DFT (r2SCAN) predicts that CaCoRuC2 in I-4m2 has an occupation n_3d per Co atom of 7.8, an E_F-referenced center of mass of the occupied Co 3d partial DOS of -2.22 eV, an occupation n_4d per Ru atom of 6.8, an E_F-referenced center of mass of the occupied Ru 4d partial DOS of -3.95 eV, an occupation n_2p per C atom of 3.4 and an E_F-referenced center of mass of the occupied C 2p partial DOS of -4.66 eV.
r2SCAN+rVV10 predicts that Pr2Ni2I in Cmcm has an average Pr Bader charge of 1.38 e, an average Ni Bader charge of -0.96 e and an average I Bader charge of -0.84 e.
r2SCAN shifted to the HSE06 gap gives MnO6RhSr in P312, #149 a theoretical absorption onset relative to the band gap of 0.43 eV, a lowest photon energy with direct absorption coefficient α_dir ≥ 10 μm⁻¹ of 1.57 eV, an absorption coefficient at 589 nm from direct transitions of 34 per μm and an ideal solar conversion efficiency of a 0.5 micron thick PV cell without phonon-assisted absorption of 20.1 %.
r2SCAN+rVV10 predicts that Cs3DyLa2Te6 in C2/m, #12 has an electron effective mass along the b axis of 0.49 m₀, an electron mass 2° off the a-axis of 0.50 m₀ and an electron mass 2° off the ab-plane normal of 0.63 m₀.
DFT (r2SCAN) predicts that HgTlY in P-3m1, #164 has a real permittivity ε′ at 633 nm of 1.1 and an imaginary relative permittivity (2nk) at 633 nm of 29.
r2SCAN+rVV10 predicts that Mg2P2Se6 in C2/m, #12 has a stiffness coefficient c46 of -1.3 GPa.
r2SCAN+rVV10 gives Cm2GeCl2 in P-3m1, #164 an energy separation to the next valence band of the same spin of 0.01 eV.
DFT (r2SCAN) predicts that O9Re2Sm3 in P-1, #2 has an average volume of samarium atoms by Bader partitioning of 14.9 Å3, an average volume of rhenium atoms by Bader partitioning of 11.4 Å3 and an average volume of oxygen atoms by Bader partitioning of 12.6 Å3.
DFT (r2SCAN) predicts that YWO4Br in C2/m has an occupation n_4d per Y atom of 1.1, an occupied Y 4d band center relative to the valence band maximum of -4.03 eV, an occupation n_5d per W atom of 3.1, an occupied W 5d band center relative to the valence band maximum of -5.53 eV, an occupation n_2p per O atom of 4.8 and an occupied O 2p band center relative to the valence band maximum of -4.00 eV.
r2SCAN+U gives F6SrW in P-1, #2 a Néel point of 2.1 K, a mean-field critical temperature of 4.8 K, a θ_CW of -3.7 K, a magnon bandwidth of 1.4 meV, a maximum spin-wave velocity of 0.76 km/s and a lowest magnon propagation speed of 0.16 km/s.
r2SCAN+rVV10 gives GeTe3Y4 in I4/mmm, #139 a ρλ product along the least favorable axis of 30.5 ×10⁻¹⁶ Ω m².
DFT (r2SCAN) predicts that In2Mg2SrZn2 in R-3m, #166 has a color coordinate L* of 83, a colour parameter a* of -3, a CIELAB b* (+ yellow, − blue) of -1 and a C*_ab of 3.
DFT (r2SCAN) gives NiPtZnZr in F-43m, #216 a N(E_F) including spin-orbit coupling of 0.37 per eV per atom and a cohesion energy calculated with SO coupling of 4.84 eV atom⁻¹.
DFT (r2SCAN) predicts that H4MgRb2 in Pnma, #62 has a m_h* (∥ a) of 1.6 m₀, a hole effective mass along [010] of 2.7 m₀ and an effective mass of holes in the c direction of 6.1 m₀.
hybrid DFT (HSE06) predicts that O19Y2Zr8 in P-4m2, #115 has a theoretical smallest direct band-gap energy E_g,dir of 3.85 eV and a theoretical band gap with SOC of 3.68 eV. Experiment gives Zr0.8Y0.2O1.9 (alloy, Fm-3m) an optical gap of 6.0 eV (direct allowed transition fit; aerosol-assisted CVD film, Tauc plot).
r2SCAN+rVV10 gives RbKPu2Cl8 in P2/m an energy above the convex hull of 102 meV per atom, a cohesion energy of 4.02 eV atom⁻¹, a mass density of 3.76 g/cm3 and a formation enthalpy with spin-orbit coupling of -2.359 eV atom⁻¹.
r2SCAN+U+rVV10 gives Cl9Cs3Fe2 in P63/mmc, #194 a θ_CW of -8.0 K.
hybrid DFT (HSE06) predicts that BiCuCr2O8 in I-4m2 has a theoretical band gap of 1.39 eV.
DFT (r2SCAN) gives CaGaIrSn in C2/m, #12 an elastic shear modulus of 40.1 GPa, a Young's modulus of 102 GPa, a Poisson's ratio ν of 0.28, a mass density of 8.38 g/cm3, an incompressibility K of 72.8 GPa and a universal anisotropy of 0.90.
DFT (r2SCAN) gives Tl2AgPdF6 in I4/m a formation energy per atom of -1.67 eV atom⁻¹.
r2SCAN+SOC gives full-Heusler Co2FeSn a spin magnetization of 1.32 T. Measurements on Co2FeSn (Fm-3m) find a saturation moment per atom of 1.295 μB (film, 5 K, magnetometry).
DFT (r2SCAN) predicts that HfAl8 in I4/mmm has a real permittivity ε′ at 633 nm of -24 and an imaginary relative permittivity (2nk) at 633 nm of 37.
r2SCAN+U predicts that Er2Cu(SO4)2(TeO3)2 in P-1 has a largest sphere-integrated spin magnetic moment (4f moments omitted) of 0.72 μB.
r2SCAN+U+rVV10 gives ordered Cs0.5Li0.5FeCl4 in C2/m, #12 an energy above the convex hull of 33 meV per atom and a mass density of 2.63 g/cm3.